DFT results

Hf$_{2}$S$_{6}$Zr, two-dimensional structure, under an in-plane biaxial strain of -0.75% by HSEsol => EA 5.1 eV
As$_{2}$In$_{4}$PSb (R3m), +3% (0001) biaxial strain, out-of-plane dimension fixed by LDA => strain energy E$_{s}$ 20.28 meV/atom, ⟨σ$_{∥}$⟩ (tension positive) 3.542 GPa
Y2O3 (R-3c), -1.5% biaxial strain in the (0001) plane by HSE06@PBE => computed minimum direct energy gap 6.484 eV; vs experimental value: unstrained Y2O3 (cubic, Ia-3): band gap 5.6 eV
MoSi$_{6}$TiV (P2) by PBE => mass density 4.967 g/cm^3, mean nearest-neighbour (NN) spacing 2.515 angstrom, unit-cell parameter a 4.650 angstrom, lattice parameter b 6.449 angstrom, c-axis lattice parameter 4.667 angstrom, interaxial angle β in the conventional cell 119.8 deg
NbSe2, sheet by PBEsol => lowest zone-centre optic mode frequency (negative when imaginary) 128.0 cm^-1
BaCaMg4P4 (P2/m), +3% biaxial strain in the (100) plane by GLLB-SC => effective mass of electrons 0.40 m_e
6H-SiC (P63mc) by PBE => computed band gap 2.0 eV; vs experimental value: band gap 3.0 eV (6H, indirect)
germanium monophosphide, two-dimensional structure, under an in-plane biaxial strain of -1.2% by PBEsol => strain energy E$_{s}$ 2.910 meV/atom, average in-plane stress (tensile positive) -1.225 N/m
rock-salt AgF (Fm-3m) by PW91 => V/N 16 Å³/atom; vs experimental value: volume 14.89 Å³/atom (diffraction)
ordered Sn$_{0.125}$Si$_{0.875}$ (Pm), biaxial ε$_{∥}$ = +1%, (001) plane by PBEsol => strain energy E$_{s}$ 2.162 meV/atom, ⟨σ$_{∥}$⟩ (tension positive) 1.716 GPa
C$_{6}$Si$_{5}$V (P3m1), ferromagnetic order by PBE => DOS within ~0.4 eV of E$_{F}$ 0.164 states/eV per atom, spin polarization near E$_{F}$ 10.07 %, max. atomic spin moment m$_{s}$ 0.457 Bohr magnetons
AuCoNbY (Amm2), uniaxial [001] strain of +1.5% by PBEsol => DOS within ~0.2 eV of E$_{F}$ 0.512 states/eV per atom, Fermi velocity averaged over the Fermi surface 3.480 10⁵ m/s, strain energy E$_{s}$ 0.486 meV/atom, uniaxial tensile stress (negative in compression) 0.637 GPa
WMoTe4 (Cm) by rev-vdW-DF2 => enthalpy of formation -0.1 eV per atom
rock-salt LaN (Fm-3m), +3% biaxial strain in the (001) plane by PBEsol => lowest zone-centre optic mode frequency (negative when imaginary) -251.5 cm^-1
AuNi (R$\bar{3}$m), biaxial ε$_{∥}$ = -3%, (0001) plane by RPBE => DOS within ~0.2 eV of E$_{F}$ 1.190 states/eV per atom, Fermi velocity averaged over the Fermi surface 3.074 10⁵ m/s, spin polarization near E$_{F}$ -66.01 %, max. atomic spin moment m$_{s}$ 0.459 Bohr magnetons
S$_{4}$SnZr, two-dimensional structure by RPBE => EA 6.1 eV
ordered Sr$_{0.25}$Ca$_{0.75}$F$_{2}$ (Pm$\bar{3}$m), uniaxially strained by +3% along [111], zero transverse strain by PBEsol+D3(BJ) => computed minimum direct energy gap 6.848 eV
LiPb (Fd$\bar{3}$m) by PBEsol => DOS within ~0.2 eV of E$_{F}$ 0.418 states/eV per atom
barium dicarbide (I4/mmm), same cell size and shape as CaC$_{2}$ by LDA => computed band gap 0.0 eV
Hf2N2FBr, sheet by PBEsol (remark: doubtful) => E$_{vac}$ − E$_{VBM}$ 6.4 eV
Li$_{3}$SbTe$_{4}$ (Amm2) by r²SCAN (remark: doubtful: it includes the strain energy of another functional's geometry) => ΔE relative to the I$\bar{4}$2m configuration 35.91 meV/atom
CsBaBr3 (Pnma) by LDA => effective mass of electrons 0.34 m_e
CdLi$_{2}$Mn$_{3}$O$_{8}$ (R$\bar{3}$m) by MACE-MPA-0 (machine-learned potential) => lowest zone-centre optic mode frequency (negative when imaginary) 91.17 cm^-1
NiSi$_{2}$Zr (Pmn2$_{1}$), biaxial ε$_{∥}$ = -0.75%, (100) plane by PBEsol => unit-cell parameter a 3.873 angstrom, lattice parameter b 5.602 angstrom, c-axis lattice parameter 5.138 angstrom, mass density 6.138 g/cm^3, mean nearest-neighbour (NN) spacing 2.442 angstrom, shortest Zr–X distance (X in the first shell) 2.673 angstrom
hcp copper, biaxial ε$_{∥}$ = +1.6%, (0001) plane by SevenNet-0 (machine-learned potential) => lowest zone-centre optic mode frequency (negative when imaginary) 107.2 cm^-1
InGaAlSb3 (Cm) by PBEsol (remark: doubtful: the gap is so narrow that the bands may be inverted) => effective mass of electrons 0.02 m_e
L10 MnGa (P4/mmm), +1% biaxial strain in the (001) plane by LAK => DOS within ~0.2 eV of E$_{F}$ 0.602 states/eV per atom, Fermi velocity averaged over the Fermi surface 4.915 10⁵ m/s, spin polarization near E$_{F}$ -11.39 %, max. atomic spin moment m$_{s}$ 3.158 Bohr magnetons
NbS$_{4}$W, two-dimensional structure, uniaxial strain of -2% in the sheet plane, transverse to the shortest primitive vector by GFN1-xTB (tight binding) => DOS within ~0.2 eV of E$_{F}$ 0.746 states/eV per atom, strain energy E$_{s}$ 2.454 meV/atom, uniaxial membrane stress (negative in compression) -1.502 N/m
CdMnTe$_{2}$ (Cm) by PBEsol => shortest Cd–X distance (X in the first shell) 2.790 angstrom, maximum distance from Cd to its first-shell neighbors 2.812 angstrom
BBaHSi (P3m1) by PBEsol (remark: without LO-TO splitting) => highest Γ-point phonon frequency 1974 cm^-1
ordered Ga$_{0.5}$Al$_{0.5}$As (P$\bar{4}$m2), biaxial ε$_{∥}$ = -1.5%, (001) plane by r2SCAN+D3(BJ) => strain energy E$_{s}$ 4.058 meV/atom, ⟨σ$_{∥}$⟩ (tension positive) -1.954 GPa
Fe$_{2}$KSb$_{2}$ (I4/mmm) by PBEsol => V/N 22 Å³/atom